{"formula": "BaTiO3", "sg": "Amm2", "case": "(001) in-plane biaxial strain of +3.6%", "expt.": "unstrained BaTiO3 (P4mm): band gap = 3.4 eV", "xc": "GW (G₀W₀@PBEsol)", "calculated band gap [eV]": 3.64}
{"formula": "Ba2BiTaO6", "sg": "P4/mmm", "case": "at a pressure of 5 GPa", "expt.": "Ba2BiTaO6 (R-3): band gap = 3.2 eV (film, 40 nm, optical absorption)", "xc": "LAK", "calculated band gap [eV]": 0.00}
{"formula": "InGa3Al2N6", "sg": "P-4m2", "case": "(001) in-plane biaxial strain of -1.5%", "xc": "HSE06@PBE", "calculated band gap [eV]": 2.50}
{"formula": "WPI", "case": "sheet", "xc": "DFT (LDA)", "calculated band gap [eV]": 0.00}
{"formula": "Hf3VCN3", "sg": "Amm2", "case": "under +4.5% shear between [010] and [001]", "xc": "PBE+rVV10L", "calculated band gap [eV]": 0.00}
{"formula": "GeSiO4", "sg": "C2", "case": "(001) in-plane biaxial strain of +0.8%", "xc": "DFT-PBEsol", "calculated band gap [eV]": 4.30}
{"formula": "AgGaSSe", "case": "two-dimensional structure", "xc": "PBE+SOC", "calculated band gap [eV]": 0.00}
{"formula": "TiSi2O6", "sg": "C2", "case": "(001) in-plane biaxial strain of -2.4%", "xc": "AM05+U", "calculated band gap [eV]": 4.42}
{"formula": "Cd3HgS4", "sg": "P3m1", "case": "+2% uniaxial strain along [11-20], other dimensions held", "xc": "DFT-r2SCAN", "calculated band gap [eV]": 0.87}
{"formula": "Mn3Fe3GaBi", "sg": "P-6m2", "case": "uniaxial strain ∥ [0001]: -2%", "xc": "DFT-PBE", "calculated band gap [eV]": 0.00}
{"formula": "SnWS4", "sg": "Imma", "case": "(001) in-plane biaxial strain of +1.5%", "xc": "DFT-PBE", "calculated band gap [eV]": 0.00}
{"formula": "HfSnSe2S2", "case": "two-dimensional structure, in-plane uniaxial ε = +0.8%, ⊥ shortest lattice translation", "xc": "LDA (VWN)", "calculated band gap [eV]": 0.00}